Simulation summary

PBEsol run on rhombohedral K2CaPbBr6 in R3 finished: elastic constant C13 = 16.66 GPa, elastic constant C33 = 22.01 GPa, elastic constant C44 = 8.59 GPa, Poisson's ratio (Hill average) = 0.358, longitudinal speed of sound in a polycrystal = 2.799 km/s, transverse speed of sound in a polycrystal = 1.315 km/s
r2SCAN-L run on rhombohedral Sc2Se3 in R-3 finished: formation energy = -1.86 eV/atom
MACE-MPA-0 (machine-learned potential) run on orthorhombic CaZnHf2O6 in Imm2 finished: formation energy = -3.11 eV/atom
PBEsol run on tetragonal In2SbAs in P4/mmm finished: density of states within about 0.4 eV of the Fermi level = 0.548 states/eV per atom, highest zone-centre vibration of the computed cell = 160.6 cm⁻¹, energy of mixing from InAs and InSb in the Fm-3m structure = 44.22 meV/atom
PET-OMat-S (machine-learned potential) run on monoclinic Cd4MgZnSe5Te in Cm, -3% biaxial strain in the (001) plane finished: lowest optical phonon at the zone centre (negative if imaginary) = 31.59 cm⁻¹
LDA run on monoclinic Cs3KRb2Au3Br3 in Cm finished: calculated smallest direct gap = 2.706 eV
PET-OMat-S (machine-learned potential) run on LiCuIn2Te2Se2 in Fmm2 finished: bulk modulus = 36 GPa
MS2 run on tetragonal MgPt2Zn in P4/mmm finished: formation energy = -0.70 eV/atom
LC-ωPBE run on hexagonal BaCaOTe in P6_3mc finished: calculated band gap = 7.61 eV
r2SCAN run on cubic ZnIr2Ga in Fm-3m, on the lattice of ZnCo2Ga (remark: without LO-TO splitting) finished: highest zone-center phonon = 306 cm-1
r2SCAN0 run on rhombohedral In5P3AsSb in R3m finished: calculated band gap = 0.70 eV
PBEsol run on tetragonal YAu2Ga2 in I4/mmm finished: volume = 19.3 Å³/atom
PET-OMAD-S (machine-learned potential) run on trigonal TlCdRhCl6 in P312, +1% biaxial strain in the (10-10) plane (remark: without LO-TO splitting) finished: highest zone-center phonon = 312 cm-1
HSE06 run on hexagonal RbICl2 in P6_3/mmc, on the lattice of KICl2 (remark: without LO-TO splitting) finished: highest zone-center phonon = 298 cm-1
PBEsol run on tetragonal CaZn2Al2 in I4/mmm finished: volume = 18.7 Å³/atom
PBEsol run on Hf2Ge in I4/mcm, -1% biaxial strain in the (001) plane finished: lowest optical phonon at the zone centre (negative if imaginary) = 95.99 cm⁻¹
rev-vdW-DF2 run on AuSnBi in F-43m finished: volume = 28.3 Å³/atom
PBEsol run on cubic MnAl3 in Pm-3m, at 12 GPa (remark: without LO-TO splitting) finished: highest zone-center phonon = 438 cm-1
PET-OMAD-S (machine-learned potential) run on rhombohedral PbSnO3 in R-3 (remark: doubtful: it relaxed to a cell whose proportions differ from the given one's by over 8%) finished: volume = 16.4 Å³/atom [lab value: PbSnO3 (Fd-3m): volume 15.39 Å³/atom (diffraction)]
GAM run on tetragonal HgZn8 in I4/mmm finished: density of states within about 0.2 eV of the Fermi level = 0.344 states/eV per atom
SevenNet-l3i5 (machine-learned potential) run on rhombohedral LiSiNO in R3m finished: elastic constant C44 = 38.63 GPa, Poisson's ratio (Hill average) = 0.254, longitudinal speed of sound in a polycrystal = 8.841 km/s, transverse speed of sound in a polycrystal = 5.076 km/s, elastic Debye temperature = 787.0 K
r2SCAN run on La2CrMoO8 in C2, +3% uniaxial strain along [001] (remark: without LO-TO splitting) finished: highest zone-center phonon = 882 cm-1
PBEsol run on tetragonal MgHgTe2 in I-42d (remark: without LO-TO splitting) finished: highest zone-center phonon = 253 cm-1
rVV10 run on triclinic HHgCl3 in P-1 finished: volume = 24.6 Å³/atom
SCAN run on triclinic Sn5PbSi4Ge2 in P1 finished: calculated band gap = 0.00 eV
TM run on rhombohedral NbGaBr6 in R-3 finished: hole mass (harmonic mean over directions) = 0.948 m_e
PBEsol run on K2H2I3Br in P3m1 finished: hole mass (harmonic mean over directions) = 1.253 m_e, highest zone-centre vibration of the computed cell = 1407 cm⁻¹, energy of mixing from KHBr2 and KHI2 in the P63/mmc structure = 1.951 meV/atom
HSE06 run on orthorhombic PtZn2Cu in Cmmm (remark: without LO-TO splitting) finished: highest zone-center phonon = 224 cm-1
MACE-MPA-0 (machine-learned potential) run on orthorhombic WMo3C4 in Pmm2 finished: bulk modulus = 392 GPa
PBEsol run on orthorhombic Sn5Se4Te in Immm finished: density = 6.322 g/cm³, mean distance to the nearest neighbour = 2.977 Å, lattice constant a = 4.250 Å, lattice constant b = 6.029 Å, lattice constant c = 21.26 Å, mean distance from the Sn site to its 6 nearest neighbours = 3.010 Å
optPBE-vdW run on Ta2P3 in P-6m2 finished: formation energy = -0.62 eV/atom
LDA run on tetragonal AlB2N2P in I-4m2 finished: hole mass (harmonic mean over directions) = 0.398 m_e, shear modulus (Hill average) = 174.1 GPa, Young's modulus (Hill average) = 414.2 GPa, elastic constant C11 = 489.8 GPa, elastic constant C12 = 29.18 GPa